Calculations on Ga$_{3}$Th$_{2}$ (Cmcm, No. 63) with PBE yield an energy of formation of -0.59 eV/atom.
With r2SCAN, we obtain for EuPdCu4 (P-6m2) a volume of 15.8 Å³/atom.
With r2SCAN, we obtain for the (110) surface of NiSi2 (Pnnm) (no spin) a surface energy of 1.30 J/m2.
In the lab, KBrO3 (R3m) shows a volume of 16.95 Å³/atom (diffraction). With r2SCAN, we obtain for KBrO$_{3}$ (R3m, No. 160) a volume of 16.9 Å³/atom.
With r2SCAN, we obtain for Ni$_{8}$Y$_{3}$ (P-4m2, No. 115) (remark: the magnetic order is undecided) a net moment of 0.11 μB/atom.
Calculations on the (100) surface of cubic perovskite AgMgF3 (Pm-3m) with r2SCAN yield a surface energy of 0.64 J/m2.
Calculations on thallium-doped SnS with a dopant concentration of 10^20.42 cm⁻³, annealed at 275 °C after growth at 700 °C, an anion share of 1 and a hydrogen partial pressure of 10^−2.5 bar with our DFT code (r2SCAN) (remark: hydrogen from H2 or its compound with the anion, whichever gives it the lower chemical potential) yield a log10 of the holes per cm³ of 20.54, a log10 of the compensating charge per cm³ of 17.23 and a supersaturation of -0.0934 eV.
With PBE, we obtain for IrRhB$_{2}$ (P-6m2, No. 187) a net moment of 0.00 μB/atom.
Calculations on chalcopyrite GaCuTe$_{2}$ with HSE06+D3 yield a volume of 26.2 Å³/atom.
Measurements on RhY (Pm-3m) find a volume of 19.77 Å³/atom (diffraction). With PBE, we obtain for RhY (Cmcm, No. 63) a volume of 21.4 Å³/atom.
With r2SCAN, we obtain for Sn$_{3}$Ti$_{4}$C$_{2}$ (P-6m2, No. 187) a net moment of 0.00 μB/atom.
With VASP (PBEsol), we obtain for GaP with 7×10¹³ cm⁻³ Mg at +0.42% strain a binding energy of 44.6 meV and a freeze-out temperature of 60.7 K.
With the learned potential PET-OMATPES, at its own relaxed structure and not DFT's, we obtain for Gd$_{4}$Ba$_{3}$O$_{9}$ (R3, No. 146) a volume in a learned potential, at its own relaxed structure of 17.67 Å³ per atom, a formation energy in a learned potential, at its own relaxed structures of -3.399 eV per atom and an energy above rivals in a learned potential, at its own relaxed structures of 23 meV per atom.
Calculations on MoC/HfO$_{2}$ (1.8 nm)/SiO$_{2}$ (0.4 nm) with 1 Al in the cap plane and 3 N in the oxygen plane with VASP (PBE) yield a threshold voltage of 0.112 V, a log10 of the gate leakage of -1.30 A/cm² and an effective work function of 4.30 eV.
With r2SCAN, we obtain for Sc$_{3}$CaCO$_{3}$ (P4/mmm, No. 123) a volume of 12.1 Å³/atom.
With r2SCAN+rVV10, we obtain for half-Heusler BiPtLu (F-43m, No. 216) a density of 13.44 g/cm³, an energy above competing phases of -169 meV/atom, a cohesive energy of 5.51 eV/atom and a states at Fermi level of 0.03 per eV per atom.
Calculations on the (11-20) Chevrel-phase Mo$_{6}$AgS$_{8}$ surface with r2SCAN yield a work function of 5.40 eV.
Calculations on SnMgNa$_{2}$ (P6$_{3}$/mmc, No. 194) with r2SCAN+rVV10 yield a net moment of 0.00 μB/atom.
With r2SCAN+rVV10, we obtain for TaNa$_{3}$Te$_{4}$ (P-43m, No. 215) an energy of formation of -0.67 eV/atom.
With r2SCAN+rVV10, we obtain for Na₃ScBr₆ (R-3, rhombohedral) a net moment of 0.00 μB/atom.
Calculations on BiI$_{2}$O$_{6}$Br (C2, No. 5) with r2SCAN, averaged at 300 K yield a mean hole mass of 1.71 mₑ.
With PBE, we obtain for Pa$_{2}$Ce (P6/mmm, No. 191) a density of 13.12 g/cm³, an energy above competing phases of 198 meV/atom, a cohesive energy of 5.89 eV/atom and a states at Fermi level of 3.24 per eV per atom.
With our DFT code (r2SCAN), we obtain for a solid solution of 45 mol% CuGaSe$_{2}$ in CuGaS$_{2}$, Zn-doped at a level of 10^16 cm⁻³, after growth at 950 °C with anion share 1 and Cu share 1 a supersaturation of -1.33 eV.
Calculations on InPbI$_{3}$ (Cmcm, No. 63) with HSE06 yield a net moment of 0.00 μB/atom.
With r2SCAN+rVV10, we obtain for Ta$_{9}$P (P4/nmm, No. 129) a volume of 17.4 Å³/atom.
Calculations on SnSe, doped with 10^19.75 cm⁻³ Li, grown at 500 °C with anion share 1 with HSE (33% exact exchange) defect energies in mass action yield a log10 of the holes per cm³ of 19.76, a log10 of the solubility per cm³ of 19.19 and a supersaturation of 0.159 eV.
With r2SCAN, we obtain for AuPd (Pmma, No. 51) a volume of 16.2 Å³/atom.
Calculations on NiPrAs$_{2}$ (I-4m2, No. 119) with r2SCAN yield a density of 7.26 g/cm³, an energy above competing phases of 36 meV/atom and a states at Fermi level of 0.35 per eV per atom.
Calculations on ATS-type SiGeO4 with 12 CH2 bridges with our DFT code (rVV10) yield a static permittivity of 3.71, a binding of H2O of 49.4 kJ/mol and a density of 1.89 g/cm³.
With r2SCAN, we obtain for ZnCoGe (P4/nmm, No. 129) a net moment of 0.00 μB/atom.
With r2SCAN+rVV10, we obtain for ThPbTe$_{3}$ (Pnma, No. 62) an energy above competing phases of 14 meV/atom.
With r2SCAN, we obtain for Eu2(CN2)F2 (P-3m1) an energy of formation of -2.29 eV/atom.